| Compound | Space group | Case | Functional | Remark | Result | measured |
|---|---|---|---|---|---|---|
| Al2Sc6NO | Fm-3m | - | HSEsol | - | lowest optical phonon at the zone centre (negative if imaginary) 128.8 cm⁻¹ | - |
| Mg3Ga2O6 | R3m | -0.8% biaxial strain in the (0001) plane | hybrid DFT (HSE06) | - | computed smallest direct gap 4.507 eV | - |
| HfTa2W3C6 | P4/mmm | on the lattice of HfTa2Nb3C6 | hybrid DFT (HSE06) | - | computed band gap 0.0 eV | - |
| ZrSi (zirconium monosilicide) | Cmcm | - | DFT (r2SCAN) | - | density 4.768 g/cm³; mean distance to the nearest neighbour 2.755 Å; lattice constant a 3.766 Å; lattice constant b 6.502 Å; lattice constant c 6.787 Å; mean distance from the Zr site to its 10 nearest neighbours 3.083 Å | a = 3.764, b = 9.917, c = 3.748 Å (diffraction, on the paper's own axes); ZrSi (phase not stated): density 5.56 g/cm³ (X-ray) |
| ZnK3F6 | P-1 | - | DFT (PBEsol) | without LO-TO splitting | highest zone-center phonon 439 cm⁻¹ | - |
| Ca2SrNAs | P4/mmm | - | hybrid DFT (HSE06) | - | formation energy -1.1 eV per atom | - |
| InAg5 | P-62m | - | hybrid DFT (HSE06) | without LO-TO splitting | highest zone-center phonon 153 cm⁻¹ | - |
| MoNb2W3 | P4/mmm | - | SCAN+rVV10 | - | volume 16 Å³ per atom | - |